NaB3H8 (Pmn21): theory against experiment

Volume. Experiment gives 8.70 Å³/atom (173 K, diffraction). Calculations give 8.01 Å³/atom with r²SCAN+rVV10.